Simulation summary

rhombohedral MnCdSeTe (space group R3m), spins alternating (0001) planes | PBE | highest spin moment of any atom 4.829 μ_B
tetragonal Al2YScO6 (space group P4/mmm) | PBEsol | effective mass of electrons 0.66 m_0
wurtzite SiC, +3.38% shear strain between [0001] and [1-100] | revPBE | static dielectric constant 10.6; vs experimental value: unstrained SiC (phase not stated): static permittivity = 10.03
VAl (space group P-6m2), +1.5% biaxial strain in the (0001) plane | PBEsol | electronic DOS in a window of about ±0.2 eV centered on the Fermi energy 0.718 states/eV per atom | average electron speed at the Fermi level 3.610 10⁵ m/s | E_strained − E_unstrained 6.354 meV/atom | average of the two in-plane principal stresses (tension taken as positive) 4.803 GPa
rhombohedral TiNaNBr (space group R3m) | PBEsol | lattice parameter along the a axis 3.310 Å | unit-cell edge length c 20.00 Å | density ρ 4.325 g/cc | nearest-neighbor distance averaged over all atoms 2.357 Å | d_min(N–first shell) 2.030 Å | distance from nitrogen to the furthest atom in its first coordination sphere 2.030 Å
ScGaN2 (space group Fd-3m) | PBEsol | volume 10.3 A^3/atom
Cs3HBr2 (space group P-6m2) | PET-MAD-S 1.6 (machine-learned potential) | incompressibility 11 GPa
BaLiTeF (space group P4/nmm) | HSE03 | computed minimum direct band gap 3.206 eV
gamma-In2S3 (space group P-3m1), +2% biaxial strain in the (0001) plane, other dimensions held | GW (G0W0 from LDA) | computed minimum direct band gap 1.758 eV; vs experimental value: unstrained In2S3 (β, I41/amd): smallest direct gap = 2.03 eV (300 K, optical)
rhombohedral W2NbTa2C5 (space group R-3m), +3% biaxial strain in the (0001) plane | PBEsol | electronic DOS in a window of about ±0.2 eV centered on the Fermi energy 0.403 states/eV per atom | E_strained − E_unstrained 36.33 meV/atom | average of the two in-plane principal stresses (tension taken as positive) 17.16 GPa
trigonal GeSSe (space group P3m1) | r²SCAN+rVV10 | volume 21.4 A^3/atom
CdSnPSb (space group R3m) | PBEsol | formation enthalpy -0.01 eV/atom
monoclinic Zn2SiMoO7 (space group Cm) | MACE-MPA-0 (machine-learned potential) (remark: without LO-TO splitting) | highest Γ-point phonon frequency 935 cm^-1
tetragonal Ni2CaP2 (space group I4/mmm), +1.2% uniaxial strain along [001] | PBEsol | lattice parameter along the a axis 3.849 Å | unit-cell edge length c 9.370 Å | density ρ 5.249 g/cc | nearest-neighbor distance averaged over all atoms 2.399 Å | d_min(Ca–first shell) 2.959 Å | distance from calcium to the furthest atom in its first coordination sphere 3.032 Å; vs experimental value: unstrained Ni2CaP2 (I4/mmm): a = 3.916, c = 9.363 Å
α-AuTi | PBEsol | electronic DOS in a window of about ±0.2 eV centered on the Fermi energy 0.523 states/eV per atom
tetragonal Mg2CaLi (space group P4/mmm) | MACE-MPA-0 (machine-learned potential) (remark: without LO-TO splitting) | highest Γ-point phonon frequency 300 cm^-1
orthorhombic Nb5Ti5Ge6 (space group Amm2), +2.4% uniaxial strain along [100] | CHGNet 0.3.0 (machine-learned potential) | E_strained − E_unstrained 3.700 meV/atom | uniaxial stress (tension positive) 2.882 GPa
hexagonal LiNaSe2 (space group P6_3/mmc) | PBEsol | volume 21.5 A^3/atom
zinc-blende InP, -1% biaxial strain in the (001) plane | PBE | directionally averaged hole effective mass (harmonic mean) 0.094 m_0 | E_strained − E_unstrained 1.423 meV/atom | average of the two in-plane principal stresses (tension taken as positive) -0.868 GPa; vs experimental value: unstrained InP (F-43m): hole mass = 0.64 m_e
Hf4Co7Ge6 (space group Im-3m) | LDA (remark: doubtful: the average over energy may be far from the value at the Fermi level itself, and can even change the other way) | electronic DOS in a window of about ±0.4 eV centered on the Fermi energy 0.455 states/eV per atom
rhombohedral HfFe2SrO6 (space group R32), on the lattice of SrAl2HfO6 | PBEsol | nearest-neighbor distance averaged over all atoms 1.954 Å | ⟨d_NN⟩ (Fe site, 6-fold coordination) 1.911 Å
ZrSiO4 (space group I41/amd) | PBE | volume 11.2 A^3/atom; vs experimental value: volume = 10.90 Å³/atom (diffraction)
orthorhombic TiHf3O8 (space group C222) | HSE06 | computed minimum direct band gap 4.703 eV
CoNi3GeSi3 (space group Pm) | MACE-MPA-0 (machine-learned potential) (remark: without LO-TO splitting) | highest Γ-point phonon frequency 359 cm^-1